[PBEsol] ScZrRuAg (space group P4mm): lowest optical phonon at the zone centre (negative if imaginary) = 99.66 cm⁻¹
[r²SCAN+rVV10] BaCu2Al3 (space group Cmcm): density of states within about 0.4 eV of the Fermi level = 0.262 states/eV per atom
[HSE06] CsHS2O7 (space group P-1): formation energy = -1.47 eV/atom
[r2SCAN] BaAgSbSe3 (space group P2_1/m): lattice constant a = 8.661 Å, lattice constant b = 4.290 Å, lattice constant c = 9.531 Å
[PET-OMat-S (machine-learned potential)] (311) L12 TiPd3 surface, 3.5 Å thick film: surface energy = 1.86 J/m2
[r2SCAN] CsAgSe4 (space group P2_12_12_1): lattice constant a = 5.855 Å, lattice constant b = 9.259 Å, lattice constant c = 14.10 Å [experiment: a = 5.855, b = 9.09, c = 13.885 Å (on the paper's own axes)]
[r2SCAN] MgCdZn2Se4 (space group Cm): lattice constant a = 13.70 Å, lattice constant b = 4.123 Å, lattice constant c = 7.199 Å
[HISS] Cu5Hg2Ga (space group Fmmm): calculated band gap = 0.00 eV